Zr4InGeN2 [P-6m2], neutral N vacancy, 32-atom cell, from the pure elements; PET-OMAD-S (machine-learned potential); formation energy 4.5 eV
InGa3P3Sb [Cm]; M05; theoretical energy gap 1.0 eV
trigonal Cd2 Hg1 S6 Zn3 [P3m1, #156], neutral Cd monovacancy (V_Cd) (site 1 of 2), relative to the pure elements, supercell of 36 atoms; BEEF-vdW (remark: doubtful: it includes the strain energy of another functional's geometry); formation energy 3.2 eV
tetragonal In1 Nb5 [P4/mmm, #123]; r²SCAN+SOC; V/N 19 Å3/atom
ZrCu2Ga [P63/mmc], Ti substituting for Zr, 1 in 8; DFT-r2SCAN; unit cell dimension a 4.156 Å; lattice constant c 8.003 Å; mean dopant-site bond length (CN = 8) 2.663 Å; atomic volume change ΔΩ/Ω_0 -1.041 %
triclinic Pd1 Pt1 S8 Sn2 [P-1, #2]; PBEsol+DMFT; maximum dynamically screened moment of a d shell in the paramagnetic state 0.000 μ_B; largest instantaneous d-shell magnetic moment 0.989 μ_B
orthorhombic Ga2 Ni1 Sc1 [Cmcm, #63]; PBEsol+DMFT; maximum dynamically screened moment of a d shell in the paramagnetic state 0.020 μ_B; largest instantaneous d-shell magnetic moment 0.998 μ_B; quasiparticle mass renormalisation 1.067
tetragonal Mn2 Si2 Y1 [I4/mmm, #139], Ga substitutional on Si (Ga_Si), x_Ga = 25%; DFT-r2SCAN; electronic density of states near the Fermi level (within about 0.4 eV) 0.530 states/eV per atom; spin polarisation near the Fermi level -29.82 %; total spin magnetic moment of the cell 8.915 μ_B; highest spin magnetic moment among all atomic sites 2.423 μ_B
Mn2As2O7 [C2/m], (110) surface, 5.2 Å film; DFT-PBEsol (remark: not the ground state); ionisation energy 5.9 eV
InGeO3 [P-31m], Pb substituting for Ge, 1 in 6; DFT-HSE06 (remark: doubtful: it includes the strain energy of another functional's geometry); energy of substitution 2.4 eV
trigonal praseodymium oxysulphide (Pr2O2S) [P-3m1, #164]; PBEsol+U+SOC; net spin moment 0.8 μB/atom
InGa3Se4, neutral In vacancy in a sheet, 32-atom cell, from the pure elements; SevenNet-0+D3(BJ) (machine-learned potential); formation energy 1.8 eV
cubic elemental silicon (Si) [Ia-3, #206], substitutional Co (Co_Si), 1 in every 64 substituted; DFT-PBEsol (remark: doubtful); energy of substitution 0.2 eV
rhombohedral B3 V1 (11-20) [R-3m, #166], 4.4 Å thick film; DFT-r2SCAN; surface energy 3.2 J/m2
rhombohedral zinc tin trioxide (ZnSnO3) [R32, #155], neutral F at an interstitial site (F_i), 40-atom host supercell; DD-r²SCANH (remark: doubtful: the k-mesh, or the interpolation on it, may be too coarse); theoretical maximum gap around the Fermi energy 3.116 eV; vs experiment: undoped ZnSnO3 (R-3): optical gap 3.7 eV (at an unstated temperature, by optical absorption)
monoclinic Al1 In1 Te3 (010) [P2_1/c, #14], 16.2 Å thick film; DFT-r2SCAN (remark: doubtful: the cells may differ in a second way, such as a distortion that only some of them made, so their differences needn't come from the stated change); ionisation energy 5.7 eV